Calculated properties

Q: What does DFT-PBEsol give for a 2D sheet of HfVS2Se2?
A: The unit-cell parameter a is 3.456 Å, the length of lattice vector b is 6.002 Å, the nearest-neighbor distance averaged over all atoms is 2.446 Å, the thickness d from the bottommost to the topmost atom is 3.100 Å, the shortest Hf–X distance (X in the first shell) is 2.475 Å and the maximum first-shell bond length around hafnium is 2.655 Å.

Q: What does GFN1-xTB (tight binding) give for MoW2NbS8 (Pmm2) (+1% equibiaxial strain in (010))?
A: The DOS within ~0.4 eV of EF is 0.334 states/eV per atom, the energy difference ΔE with respect to the unstrained lattice is 2.246 meV atom⁻¹ and the half-trace of the in-plane stress tensor (compression negative) is 1.901 GPa.

Q: What does DFT-r2SCAN give for Mn2RuPtSb2 (Pmn21)?
A: The net magnetic moment μ is 1.27 μB per atom.

Q: What does PET-OMat-S (machine-learned potential) give for PtNiGeSi (Pmc21) (+1% biaxial strain in the (001) plane)?
A: The cell volume per atom is 14.6 Å³/atom.

Task: estimate the GFN1-xTB (tight binding) result for Al2PAs (P3m1) (+2.4% equibiaxial strain in (0001)).
Answer: energy difference ΔE with respect to the unstrained lattice 10.88 meV atom⁻¹ and half-trace of the in-plane stress tensor (compression negative) 3.218 GPa

Task: estimate the GFN1-xTB (tight binding) result for SnGeSi4 (Imm2).
Answer: cell volume per atom 23.9 Å³/atom

In the lab, unstrained SnNiRhMn (L2_1 Heusler, Fm-3m) shows a saturation moment per atom of 1.01 μB.
Task: estimate the revPBE result for SnNiRhMn (F-43m) (+1% equibiaxial strain in (111)).
Answer: net magnetic moment μ 1.09 μB per atom

Q: What does rigid-ion Morse (force field) give for TiAl2BaO6 (P21/m)?
A: The G_VRH is 42.98 GPa and the Young's modulus (Voigt–Reuss–Hill average) is 109.4 GPa.

Task: estimate the DFT-PBE result for PtIr (R-3m).
Answer: DOS within ~0.2 eV of EF 1.309 states/eV per atom and ⟨vF⟩ 4.911 10⁵ m/s

In experiments on Fe (Im-3m), the volume is 11.64 Å³/atom (10 K, diffraction).
Q: What does DFT (LDA) give for Fe (I4/mmm) (remark: doubtful)?
A: The cell volume per atom is 9.6 Å³/atom.

Q: What does PET-OMat-S+D3(BJ) (machine-learned potential) give for 4H-ZnS (starting from P63mc structure 2)?
A: The relative energy vs. the wurtzite polymorph is -1.81 meV atom⁻¹.

Task: estimate the DFT-PBE result for NbTaN2 (C2).
Answer: D_calc 11.46 g/cm³, nearest-neighbor distance averaged over all atoms 2.229 Å, unit-cell parameter a 5.913 Å, length of lattice vector b 10.24 Å, unit cell dimension c 6.494 Å and interaxial angle β in the conventional cell 117.1 deg

Task: estimate the DFT-PBE result for Pt8GeSi7 (Cm).
Answer: shortest Ge–X distance (X in the first shell) 2.529 Å and maximum first-shell bond length around germanium 2.937 Å

Q: What does PET-MAD-S 1.6 (machine-learned potential) give for AlInAsSb (P3m1) (in the InAlPSb lattice)?
A: The G_VRH is 25.82 GPa, the Young's modulus (Voigt–Reuss–Hill average) is 68.50 GPa, the C11 is 103.5 GPa, the C12 is 53.01 GPa, the C13 is 38.25 GPa and the C33 is 127.4 GPa.

Experimentally, Ga0.5In0.5As (alloy, F-43m) has a band gap of 0.72 eV (polycrystal, 300 K, direct, n = 5e16 to 2.5e18 cm-3, photoconductivity).
Q: What does r²SCAN+SOC give for GaInAs2 (P3m1) (+1.6% equibiaxial strain in (0001))?
A: The calculated band gap Eg is 0.00 eV.

Q: What does PBE+rVV10L give for cubic perovskite HfPbO3 (starting symmetry: Pmmm)?
A: The E_f is -2.63 eV/atom.

Q: What does DFT-PBEsol give for CdSnSeTe (Cm)?
A: The cell volume per atom is 26.5 Å³/atom.

Task: estimate the DFT-PBE result for Al4Sb3As (Amm2) (+1.6% equibiaxial strain in (001)) (remark: without LO-TO splitting).
Answer: highest phonon wavenumber at q = 0 (without LO–TO splitting) 332 cm⁻¹

Q: What does DFT-PBE give for Ru3Ir (Imm2)?
A: The cell volume per atom is 13.9 Å³/atom.

Q: What does vdW-DF-cx give for TiMoTe4 (P4/mmm) (-1.5% equibiaxial strain in (001))?
A: The DOS within ~0.2 eV of EF is 1.190 states/eV per atom, the spin polarization near the Fermi level is -4.85 % and the highest spin moment of any atom is 1.063 Bohr magnetons.

Q: What does HSE06@PBE give for MoW3Te8 (P-6m2)?
A: The calculated minimum direct energy gap is 1.437 eV.

Task: estimate the SevenNet-0 (machine-learned potential) result for GaSb (+1% equibiaxial strain in (001)).
Answer: cell volume per atom 30.3 Å³/atom

Task: estimate the DFT-PBE result for HfMoO5 (Pm) (-1.5% uniaxial strain along [100]).
Answer: unit-cell parameter a 3.905 Å, length of lattice vector b 3.799 Å, unit cell dimension c 6.609 Å, D_calc 6.078 g/cm³, nearest-neighbor distance averaged over all atoms 1.891 Å and shortest O–X distance (X in the first shell) 1.771 Å

Q: What does DFT-r2SCAN give for Li5NbO5 (C2/m) (remark: doubtful)?
A: The conduction-band effective mass is 1.01 m_0.